First-principles data

NbNi2Al intermetallic in P4/mmm, no. 123 by AM05 -> formation energy -0.45 eV/atom
strontium bismuth selenide Sr3Bi2Se6 in R-3m, no. 166 by MACE-MPA-0+D3(BJ) (machine-learned potential) -> shear modulus (Hill average) 23.69 GPa, Young's modulus (Hill average) 60.09 GPa, elastic constant C11 79.65 GPa, elastic constant C12 24.51 GPa, elastic constant C13 30.07 GPa, elastic constant C33 61.79 GPa
4H-zinc sulfide, +2.4% [11-20] uniaxial strain, lateral dimensions fixed by vdW-DF3-opt2 -> computed smallest direct gap 1.852 eV [measured: unstrained ZnS (4H, P63mc): band gap = 3.85 eV]
silver cadmium lead telluride Ag2CdPbTe4 in I-42m, no. 121 by DFT-LDA -> elastic constant C33 56.12 GPa, elastic constant C44 17.98 GPa, Poisson's ratio (Hill average) 0.379, longitudinal speed of sound in a polycrystal 3.101 km/s, transverse speed of sound in a polycrystal 1.367 km/s, elastic Debye temperature 143.4 K
ruthenium cobalt nickel silicide RuCo2NiSi8 in P4/mmm, no. 123, +1% biaxial strain parallel to (001) by r2SCAN meta-GGA -> volume 13.2 Å³/atom
barium lanthanum copper arsenide BaLaCu2As2 in P-3m1, no. 164 by PET-OMat-S (machine-learned potential) -> bulk modulus 63 GPa
gallium nitride (GaN), +1.2% uniaxial deformation along [1-100] by Tersoff (force field) -> volume 11.4 Å³/atom [measured: unstrained GaN (P63mc): volume = 11.52 Å³/atom (diffraction)]
Rb2SCl6 in Fm-3m, no. 225, +0.5% uniaxial deformation along [111] by r2SCAN meta-GGA -> computed smallest direct gap 2.526 eV
Bi4S4I3Cl in Cm, no. 8, in the Bi4Se4I3Cl lattice by PET-OMat-S+D3(BJ) (machine-learned potential) -> lowest optical phonon at the zone centre (negative if imaginary) 14.50 cm⁻¹
SrPdZn2 intermetallic in R3m, no. 160 by DFT (PBEsol) (remark: without LO-TO splitting) -> highest zone-center phonon 212 cm-1
titanium rhodium phosphide TiRhP in P-62m, no. 189 by r2SCAN meta-GGA -> density of states within about 0.2 eV of the Fermi level 0.495 states/eV per atom
MgCdTe2 in P-4m2, +2.4% biaxial strain in the (001) plane by r2SCAN meta-GGA -> energy relative to the unstrained cell 4.436 meV/atom, mean in-plane stress, positive in tension 0.868 GPa
potassium dichloroiodate (KICl2) in P63/mmc, no. 194 by r2SCAN+D3(BJ)-ATM -> electron effective mass 0.85 m_e
NbRu3Al2 intermetallic in Cmmm, no. 65 by r2SCAN+SOC -> computed band gap 0.00 eV
copper oxide Cu3O in P-31m, no. 162 by r2SCAN meta-GGA -> resistivity from phonons at 300 K (in the basal plane) 41.20 μΩ cm, resistivity from phonons at 300 K (along c) 22.07 μΩ cm, electron-phonon coupling constant λ 0.140, electrons' mean free path at 300 K 10.42 nm
calcium platinum lead oxide CaPtPb2O6 in Cmmm, no. 65, +3% uniaxial deformation along [100] by r2SCAN meta-GGA -> longest distance from Pt to its first shell of neighbours 1.999 Å, mean transverse strain -0.909 %
VCr3 intermetallic in Fm-3m, no. 225 by PET-OMAD-S (machine-learned potential) -> shear modulus (Hill average) 71.40 GPa, Young's modulus (Hill average) 194.1 GPa, elastic constant C11 398.9 GPa, elastic constant C12 144.2 GPa, elastic constant C44 47.48 GPa, Poisson's ratio (Hill average) 0.359
SnPb3SeTe3 in R3m, no. 160 by PET-OMAD-S (machine-learned potential) -> bulk modulus 41 GPa
Mg2CdZnSe3S in Cm, no. 8 by r2SCAN meta-GGA -> electron effective mass 0.18 m_e
B20 PtAl, +1.6% biaxial strain parallel to (111) by SCAN -> density of states within about 0.2 eV of the Fermi level 0.195 states/eV per atom
Sn2Si2CGe3 in Pmm2, no. 25 by AM05 -> computed band gap 0.00 eV
Ti2Mo2GeSi in P4mm by MACE-MPA-0 (machine-learned potential) (remark: without LO-TO splitting) -> highest zone-center phonon 326 cm-1
α-titanium in P63/mmc, no. 194, +1% biaxial strain parallel to (10-10) by DFT (PBEsol) -> electron-phonon coupling constant λ 0.614, electrons' mean free path at 300 K 2.578 nm [measured: unstrained Ti (hcp, P63/mmc): electron–phonon coupling constant = 0.38]
In2NiCu in P4/mmm by PET-OMat-S (machine-learned potential) -> shear modulus (Hill average) 23.50 GPa, Young's modulus (Hill average) 65.12 GPa, elastic constant C11 111.9 GPa, elastic constant C12 87.11 GPa, elastic constant C13 86.75 GPa, elastic constant C33 109.3 GPa
yttrium gold telluride YAuTe2 in R-3m, no. 166 by mBJ -> hole mass (harmonic mean over directions) 0.377 m_e
strontium palladium hydride SrPdH4 in Immm, no. 71, strained +1.5% in shear between [001] and [100] by HSEsol (remark: without LO-TO splitting) -> highest zone-center phonon 1989 cm-1
RbCO3 in R-3c, no. 167 by HSE06 hybrid DFT (remark: doubtful: the average over energy may be far from the value at the Fermi level itself, and can even change the other way) -> density of states within about 0.2 eV of the Fermi level 1.082 states/eV per atom
cesium rubidium selenide CsRbSe in F-43m, no. 216 by BEEF-vdW -> lowest optical phonon at the zone centre (negative if imaginary) 65.35 cm⁻¹
Ga5P3As2 in Cm, at 2 GPa by B3LYP -> computed band gap 2.58 eV [measured: GaAs0.4P0.6 (alloy, F-43m) at ambient pressure: band gap = 2.1 eV (300 K)]
Tl3Ga3S3Te2Se in P31m, no. 157 by DFT-LDA -> bulk modulus 28 GPa
La3Ga2 intermetallic in I4/mmm, no. 139 by r2SCAN meta-GGA -> volume 28.4 Å³/atom
PbMgBiH in P4/nmm by HSE06 hybrid DFT -> density of states within about 0.2 eV of the Fermi level 0.049 states/eV per atom